First-principles data

According to r2SCAN, Cs4OBr2 (I4/mmm) has a mass density of 3.88 g/cc, an energy relative to competing phases of 39 meV atom⁻¹ and an energy of cohesion of 2.81 eV per atom.
According to r2SCAN+rVV10, MnBi8Sb3S16Br4 (P-1) has a formation energy of -0.50 eV per atom.
According to r2SCAN, a B interstitial (B_i) in Rh6Sc2P (Fm-3m) has an E_bind (single B interstitial) of -0.19 eV, a ΔV on adding one B atom of 9.3 Å^3 and a difference in total cell magnetic moment (with minus without one interstitial B atom) of 0.00 Bohr magnetons.
At the PBEsol level, La6As5Te (C2/m) shows a mass density of 6.34 g/cc, an energy relative to competing phases of -1 meV atom⁻¹ and a total DOS at the Fermi energy of 0.22 per eV per atom.
According to r2SCAN, Tm7TiTa8C16 (P-1) (remark: 4f moments left out) has a net magnetic moment μ of 0.00 μ_B/atom.
At the r2SCAN level, Sn8Pd40Y7La (I4/mmm) shows an elastic shear modulus of 47 GPa and a modulus of elasticity of 126 GPa.
At the r2SCAN level, Ge2Se3 (P21/c) shows a B0 of 18 GPa.
At the HSE06 level, Sr2CuGaO3S (P4/nmm) shows a calculated bandgap energy of 2.04 eV. In the lab, it shows a band gap of 2.43 eV (powder, diffuse reflectance).
At the r2SCAN level, MnPd7As2 (I4/mmm) shows a volume of 16.0 Å3/atom.
At the r2SCAN level, Sc5Te4 (I4/m) shows a volume of 27.2 Å3/atom.
At the r2SCAN level, Cu7SrO12 (Im-3) shows a maximum atomic magnetic moment μ_max of 0.57 Bohr magnetons, a spontaneous magnetization of 0.00 T, a magnitude of the spin polarisation P at the Fermi energy of 0.00 % and an energy by which FM order is favored over the best competing order of -31 meV per magnetic atom.
According to HSE06, BaSi2O5 (barium disilicate) (Cmce) has a net magnetic moment μ of 0.00 μ_B/atom.